Simulation summary

| compound | space group | system | method | remark | result | experiment |
|---|---|---|---|---|---|---|
| Ru2B3 | P63/mmc | - | r2SCAN meta-GGA | - | cell parameter a 2.910 Å; unit cell dimension c 12.78 Å | a = 2.905, c = 12.812 Å (diffraction) |
| rhombohedral ZnMg5O6 | R32 | point defect N_O (site 1 of 3), 1 in every 24 substituted | r2SCAN meta-GGA | - | total magnetic moment per cell 1 Bohr magnetons; largest on-site spin moment 0.660 Bohr magnetons | - |
| tetragonal strontium copper oxychloride | I4/mmm | neutral point defect V_Cl, periodic cell with 35 atoms | DFT (PBEsol) | - | DOS within ~0.4 eV of EF 0.096 states/eV per atom | - |
| rhombohedral GaZnAu6Ba2 | R-3m | - | PET-MAD-S 1.6 (machine-learned potential) | - | wavenumber of the lowest-lying optical phonon at the Brillouin zone centre (negative if imaginary) 26.52 cm^-1 | - |
| tetragonal AlTa4Si | I422 | - | MACE-MPA-0 (machine-learned potential) | - | c44 101.8 GPa; νH 0.320; longitudinal wave speed cL in a polycrystal 5.188 km/s; polycrystalline transverse sound velocity 2.667 km/s; Debye temperature from elastic wave velocities 346.9 K | - |
| tetragonal ordered NbW0.8Mo0.2 | P4/mmm | (110) surface, 4.5 Å thick | HSE06 hybrid DFT | doubtful: it includes the strain energy of another functional's geometry | surface energy γ 3.0 J m-2 | - |
| trigonal PtSn2S2Se4 | P3m1 | neutral point defect V_Se (site 3 of 4), periodic cell with 63 atoms | HSE06 hybrid DFT | - | calculated largest energy gap near the Fermi level 0.490 eV; calculated ε(lowest unoccupied) − ε(highest occupied) 0.490 eV | - |
| rhombohedral MnSc2MgO6 | R-3 | (11-20) surface, 7.9 Å thick | HSE06 hybrid DFT | - | electron affinity 4.0 eV | - |
| rhombohedral ZnV7 | R-3m | - | HSE06 hybrid DFT | - | DOS within ~0.4 eV of EF 0.739 states/eV per atom | - |
| MgLaPt | P4/nmm | (100) surface, 6.3 Å film | r2SCAN meta-GGA | - | nearest-neighbor distance averaged over all atoms 2.842 Å; slab thickness between the outermost nuclei 4.803 Å; minimum interatomic distance 2.734 Å | - |
| monoclinic ordered GaP0.75As0.25 | Pm | - | r2SCAN meta-GGA | - | cell parameter a 6.747 Å; unit cell dimension b 3.894 Å; unit cell dimension c 12.90 Å | - |
| rhombohedral GeBi2Te4 | R-3m | point defect In_Bi, 1 in every 8 substituted | HSE06 hybrid DFT | - | calculated largest energy gap near the Fermi level 0.888 eV; calculated ε(lowest unoccupied) − ε(highest occupied) 0.888 eV | undoped GeBi2Te4 (R-3m): band gap 0.18 eV |
| rhombohedral ordered Hf0.75Ti0.25Se2 | R-3m | atomically thin sheet, thickness of 2 layers | HSE06+D3 | - | IP 5.9 eV | - |
| orthorhombic NbHfN2 | Pbcm | - | DFT (PBEsol) | - | average volume per atom 11 Å³/atom | - |
| rhombohedral VCu3SeS3 | R3m | - | AM05 | - | reciprocal of the direction-averaged inverse hole effective mass 0.656 m_0; formation energy referenced to the P-43m phases of Cu3VSe4 and Cu3VS4 -1.978 meV/atom | - |
| orthorhombic Sc3CP | Cmcm | point defect F_C, 1 in every 6 substituted | HSE06 hybrid DFT | doubtful: it includes the strain energy of another functional's geometry | substitution energy E_sub -3.5 eV | - |
| wurtzite ZnS | P63mc | Hf substituting for Zn, 1 in 18 | DFT (PBEsol) | - | substitution energy E_sub 1.7 eV | - |
| triclinic V2Bi4O11 | P-1 | neutral point defect Vac_O (site 5 of 6), periodic cell with 34 atoms | r2SCAN meta-GGA | doubtful | calculated largest energy gap near the Fermi level 1.652 eV | - |
| hexagonal CuAuV4C2 | P-6m2 | - | r2SCAN meta-GGA | - | calculated bandgap energy 0.0 eV | - |
| Hf2InN | R-3m | B substituting for N, 1 in 7 | SCAN+rVV10 | - | DOS within ~0.4 eV of EF 0.349 states/eV per atom | - |
| trigonal Mo6Nb2C3N5 | P3m1 | point defect W_Mo (site 2 of 6), 16.7% W-doped | DFT-LDA | - | DOS within ~0.4 eV of EF 0.327 states/eV per atom | - |
| hexagonal GST-147 | P-3m1 | point defect Pd_Sb (site 2 of 2), 1 in every 16 substituted | rVV10 | doubtful | substitution energy E_sub 0.5 eV | - |
| orthorhombic ordered Hg0.5Zn0.5S0.5Se0.5 | P2221 | (110) surface, 16.3 Å thick | HISS | - | calculated bandgap energy 2.1 eV | - |
| Cu3Pd3Cr | - | thin (0001)-oriented layer, thickness t ≈ 11 Å (ordered-cell indices) | DFT (PBEsol) | not the ground state | cell parameter a 6.952 Å; nearest-neighbor distance averaged over all atoms 2.546 Å; thickness between the outermost atoms 8.799 Å | - |